Computed values

Formula & Space group & System & Functional & Remark & Result & expt. \\
\hline
Rh2SnTe & P21/m & - & r2SCAN+rVV10 & - & calculated density 10.07 g/cm3; energy above the lowest-energy combination of other phases 32 meV atom⁻¹; cohesive energy (E_coh) 4.86 eV atom⁻¹; density of states at the Fermi energy 0.37 per eV per atom & - \\
Ca2Lu6Hf2Te15 & P-1 & - & r²SCAN & - & calculated density 6.75 g/cm3; energy above the lowest-energy combination of other phases 55 meV atom⁻¹; cohesive energy (E_coh) 4.50 eV atom⁻¹ & - \\
trigonal Hf6Pb4B3 & P-3m1 & - & r²SCAN & - & calculated density 12.20 g/cm3; energy above the lowest-energy combination of other phases 73 meV atom⁻¹; cohesive energy (E_coh) 5.68 eV atom⁻¹; density of states at the Fermi energy 0.49 per eV per atom & - \\
orthorhombic TiRe2B4 & Immm & - & r²SCAN & - & bulk elastic modulus 329 GPa & - \\
monoclinic W2MoZn3Al6 & P2_1/m & - & r2SCAN+rVV10 & - & calculated density 7.86 g/cm3; cohesive energy (E_coh) 4.37 eV atom⁻¹; density of states at the Fermi energy 0.06 per eV per atom & - \\
tetragonal Fe2AlB2 & P4/mbm & - & r²SCAN & - & bulk elastic modulus 250 GPa & Fe2AlB2 (Cmmm): bulk modulus = 162.4 GPa (298 K, mechanical resonance) \\
monoclinic LuTa3O9 & P2_1/m & - & r2SCANh & - & theoretical bandgap 4.8 eV & - \\
rhombohedral AuScO2 & R-3m & - & DD-r2SCANH with spin-orbit coupling & - & smallest vertical gap relative to the band gap Eg, both from DD-r2SCANH 0.00 eV & - \\
trigonal Mg7TiO9 & P312 & - & HSE & - & calculated density 3.65 g/cm3 & - \\
monoclinic La12Bi3PdSe8 & C2/m & - & r2SCAN+rVV10 & - & bulk elastic modulus 67 GPa & - \\
cubic IrSbP & P2_13 & - & r2SCAN+rVV10 & - & theoretical bandgap 0.0 eV & - \\
Cr5Si & Cmmm & - & GGA-PBEsol & - & elastic shear modulus 144 GPa; elastic modulus (E) 367 GPa & - \\
FeTeO3 & Pnma & - & r2SCAN+U & - & elastic shear modulus 45 GPa; elastic modulus (E) 113 GPa & - \\
rhombohedral Mg2Ti3Pt23 & R-3m & - & r²SCAN & - & total magnetic moment per atom 0.0 μB per atom & - \\
tetragonal BaHfN2 & P4/nmm & - & HSE & - & theoretical bandgap 2.3 eV & band gap = 2.17 eV (polycrystal, optical absorption edge) \\
orthorhombic La2Nb3Si4 & Pnma & - & r²SCAN & - & average vacancy-set energy 2.33 eV & - \\
orthorhombic TiVB3 & Cmcm & - & GGA-PBEsol & - & volume per atom 9 Å3/atom & - \\
triclinic Zn3C4H4Cl6 & P-1 & - & r²SCAN & - & calculated density 2.60 g/cm3; cohesive energy (E_coh) 3.83 eV atom⁻¹ & - \\
alpha-zirconium monosilicide & - & - & GGA-PBEsol & - & calculated density 5.73 g/cm3; density of states at the Fermi energy 0.25 per eV per atom & density = 5.56 g/cm³ (B27 orthorhombic) \\
rhombohedral KSmTe2 & R-3m & Sb_Te & r2SCAN+rVV10, against HSE06's band edges & 4f levels left out & dopant acceptor ionization energy EA − EV 0.70 eV; depth of the defect's deepest level from the nearer band edge 0.70 eV & - \\
tetragonal BaMgSbF & P4/nmm & - & the study of doping limits (r2SCAN+rVV10, against HSE06's band edges) & - & EF − EV at the p-type doping limit 0.01 eV; EC − EF at the n-type doping limit -0.23 eV & - \\
Sn2AsTe & R-3m & - & r2SCAN+rVV10 & - & bulk elastic modulus 37 GPa & - \\
monoclinic Y2MgBe2Si2O10 & P2_1 & - & r²SCAN & - & ΔHf -3.2 eV atom⁻¹ & - \\
orthorhombic Ba2GeSi & Amm2 & - & r2SCAN+rVV10 & - & calculated density 4.91 g/cm3; energy above the lowest-energy combination of other phases 6 meV atom⁻¹; cohesive energy (E_coh) 3.98 eV atom⁻¹; density of states at the Fermi energy 0.24 per eV per atom & - \\
tetragonal LaPaO4 & I4_1/amd & - & HSE & - & ΔHf -3.8 eV atom⁻¹ & - \\
orthorhombic LiIr3O6(101) surface & Pnnm & - & r²SCAN & - & WF 4.0 eV & - \\
hexagonal Er3Si5 & P-62m & - & r²SCAN & - & calculated density 7.04 g/cm3; energy above the lowest-energy combination of other phases 10 meV atom⁻¹; density of states at the Fermi energy 0.31 per eV per atom & - \\
NiCu12Ga3 & Im-3m & - & r²SCAN & - & calculated density 9.00 g/cm3; energy above the lowest-energy combination of other phases 45 meV atom⁻¹; cohesive energy (E_coh) 3.81 eV atom⁻¹; density of states at the Fermi energy 0.37 per eV per atom & - \\
hexagonal Lu2Mg3Pb3(0001) surface & P6_3/mcm & - & r²SCAN & - & E_surf 0.7 J m⁻² & - \\
cubic Sb4SiSe4S4 & F-43m & - & r2SCAN+U & - & elastic shear modulus 7 GPa; elastic modulus (E) 21 GPa & - \\
tetragonal Li2VF6(110) surface & P4_2/mnm & - & HSE06, as a correction to r2SCAN+rVV10 & - & ionization energy I from DFT-HSE06 9.22 eV; electron affinity χ of the lowest-energy surface calculated with HSE06 5.78 eV & - \\
monoclinic Co4GeP3(001) surface & P2_1/m & - & r²SCAN & on (001), nearest to Co & r2SCAN activation energy for H2 dissociation from the gas phase 0.06 eV & - \\